## CaTe (calcium telluride) (#194), uniaxially strained by +1.5% along [1-100]
HSE06 results
calculated E_gap: 2.43 eV
experiment: unstrained CaTe (Fm-3m): optical gap 4.1 eV

## ordered Ga0.5Al0.5As0.5Sb0.5 (#25)
HSE06 results
calculated E_gap: 0.83 eV

## B4P3Sb (#156), uniaxially strained by -0.5% along [1-100]
r2SCAN+rVV10 results
remark: doubtful: the gap is so narrow that the bands may be crossed or inverted
calculated E_gap: 0.05 eV

## Cu3Cd (#221)
r2SCAN+rVV10+SOC results
calculated E_gap: 0.00 eV

## r-boron nitride (#160), uniaxially strained by -1% along [11-20]
r2SCAN+rVV10 results
calculated E_gap: 4.59 eV
experiment: unstrained BN (3-layer polytype, R3m): optical gap 5.95 eV (8 K, micro-photoluminescence)

## BaCu3O4 (#65), uniaxially strained by +3% along [001]
sX-LDA results
remark: doubtful
calculated E_gap: 2.92 eV

## CsLaSe2O8 (#164)
HSE06 results
calculated E_gap: 6.20 eV

## GeSi3 (P3m1), at 4 GPa
HSE06 results
calculated E_gap: 0.88 eV